Calculated properties

We ran DFT-r2SCAN on the cesium thallium tantalum chloride CsTlTaCl6 [P3m1] (biaxially strained by +3% in the (0001) plane, cell otherwise fixed) and found that its density of states within about 0.2 eV of the Fermi level is 1.190 states/eV per atom, its energy relative to the unstrained cell is 5.366 meV/atom and its mean in-plane stress, positive in tension is 1.031 GPa. We ran DFT-PBEsol on Ce2Se2BrCl [P-4m2] (+2% uniaxial strain along [001]) and found that its density of states within about 0.2 eV of the Fermi level is 2.816 states/eV per atom, its spin polarisation near the Fermi level is 97.90 %, its largest spin moment on one atom is 0.938 μB, its energy relative to the unstrained cell is 3.192 meV/atom and its uniaxial stress, positive in tension is 2.257 GPa. When WRhNi2 [I4/mmm] (-1.5% biaxial strain in the (100) plane) is calculated with MN15-L (remark: doubtful: the average over energy may be far from the value at the Fermi level itself, and can even change the other way), the density of states within about 0.2 eV of the Fermi level is 0.647 states/eV per atom. We ran DFT-r2SCAN on In2SnGeP4 [Fmm2] ((001)-plane biaxial strain: -1.5%) and found that its density of states within about 0.2 eV of the Fermi level is 0.106 states/eV per atom, its energy relative to the unstrained cell is 3.775 meV/atom and its mean in-plane stress, positive in tension is -1.611 GPa. We ran r2SCAN+rVV10 on ZrMo2S4Te2 [P-3m1] and found that its density of states within about 0.2 eV of the Fermi level is 0.214 states/eV per atom. We ran DFT-r2SCAN on CsCl-type InLa [Pm-3m] and found that its density of states within about 0.2 eV of the Fermi level is 0.468 states/eV per atom, its mean Fermi velocity is 4.165 10⁵ m/s, its shear modulus (Hill average) is 22.14 GPa, its Young's modulus (Hill average) is 58.06 GPa, its elastic constant C11 is 63.13 GPa and its elastic constant C12 is 45.24 GPa. We ran optB88-vdW on Ge3SSe3Te2 [P3m1] (biaxially strained by -3.6% in the (0001) plane, cell otherwise fixed) and found that its density of states within about 0.2 eV of the Fermi level is 0.479 states/eV per atom. When A15 Fe is calculated with DFT-PBEsol, the density of states within about 0.2 eV of the Fermi level is 1.212 states/eV per atom, the spin polarisation near the Fermi level is 55.96 %, the shear modulus (Hill average) is 93.21 GPa, the Young's modulus (Hill average) is 246.2 GPa, the elastic constant C11 is 454.3 GPa and the elastic constant C12 is 116.0 GPa. Experimentally, Fe (Im-3m) has a shear modulus of 82 GPa (polycrystal, electrolytic). Experimentally, Fe (ferrite (bcc), Im-3m) has a Young's modulus of 211 GPa (293 K, dynamic technique). When Ti3Ga [Cmcm] (on the lattice of Ti3Pb) is calculated with DFT-HSE06 (remark: doubtful: the average over energy may be far from the value at the Fermi level itself, and can even change the other way), the density of states within about 0.2 eV of the Fermi level is 0.483 states/eV per atom. We ran DFT-r2SCAN on YRu3Ni2 intermetallic [P6/mmm] (in the YFe3Ni2 lattice) and found that its density of states within about 0.2 eV of the Fermi level is 0.800 states/eV per atom and its largest spin moment on one atom is 0.001 μB. When the calcium copper aluminum germanide Ca2Cu3AlGe4 [P-4m2] is calculated with LAK, the density of states within about 0.2 eV of the Fermi level is 0.244 states/eV per atom. We ran SCAN on Sn2TaSSe5 [P3m1] ((0001)-plane biaxial strain: -0.75%) and found that its density of states within about 0.2 eV of the Fermi level is 0.257 states/eV per atom. When Mo4Co3Ni3 intermetallic [P3m1] is calculated with optPBE-vdW, the density of states within about 0.2 eV of the Fermi level is 1.094 states/eV per atom, the spin polarisation near the Fermi level is -31.97 % and the largest spin moment on one atom is 1.684 μB. When the calcium scandium silver germanide Ca2ScAg4Ge3 [P-4m2] is calculated with AM05, the density of states within about 0.2 eV of the Fermi level is 0.419 states/eV per atom. When V3Rh2Pt intermetallic [P4/mmm] is calculated with rSCAN, the density of states within about 0.2 eV of the Fermi level is 0.983 states/eV per atom. We ran DFT-r2SCAN on SrPdCu4 intermetallic [P-6m2] ((0001)-plane biaxial strain: -0.75%) (remark: doubtful: the k-mesh, or the interpolation on it, may be too coarse) and found that its density of states within about 0.2 eV of the Fermi level is 0.277 states/eV per atom. When PtPd3Ge2Si2 [P4mm] is calculated with DFT (LDA), the density of states within about 0.2 eV of the Fermi level is 0.280 states/eV per atom. We ran r2SCAN+SOC on L10 PtNi [P4/mmm] (+4.5% shear, axes [001] and [100]) and found that its density of states within about 0.2 eV of the Fermi level is 1.042 states/eV per atom, its largest spin moment on one atom is 0.885 μB and its largest orbital moment on one atom, in size is 0.096 μB. In experiments on unstrained Ni0.5Pt0.5 (alloy, Fm-3m), the ordered moment is 0.28 μB (for Ni, magnetic diffuse neutron scattering). When the cadmium lead telluride Cd3PbTe4 [Pm-3m] is calculated with DFT (LDA), the density of states within about 0.2 eV of the Fermi level is 0.310 states/eV per atom, the shear modulus (Hill average) is 26.96 GPa, the Young's modulus (Hill average) is 70.07 GPa, the elastic constant C11 is 119.3 GPa, the elastic constant C12 is 27.69 GPa and the elastic constant C44 is 18.63 GPa. When Ca2PdAu3In2 intermetallic [P3m1] ((0001)-plane biaxial strain: +1%) is calculated with TM, the density of states within about 0.2 eV of the Fermi level is 0.481 states/eV per atom. We ran DFT-r2SCAN on PbHgCu2S2Se2 [Fmm2] (in the Cu2HgGeS2Se2 lattice) and found that its density of states within about 0.2 eV of the Fermi level is 0.132 states/eV per atom. We ran optB88-vdW on Pt2Ni3Al5 [C2/m] and found that its density of states within about 0.2 eV of the Fermi level is 0.381 states/eV per atom. We ran DFT-HSE06 on Pd2Au3CuIn3 intermetallic [P-62m] (under 5 GPa) and found that its density of states within about 0.2 eV of the Fermi level is 0.239 states/eV per atom. When W2VSe4Te2 [P3m1] (in the TaW2Se4Te2 lattice) is calculated with rVV10, the density of states within about 0.2 eV of the Fermi level is 0.219 states/eV per atom, the spin polarisation near the Fermi level is -16.72 % and the largest spin moment on one atom is 0.866 μB.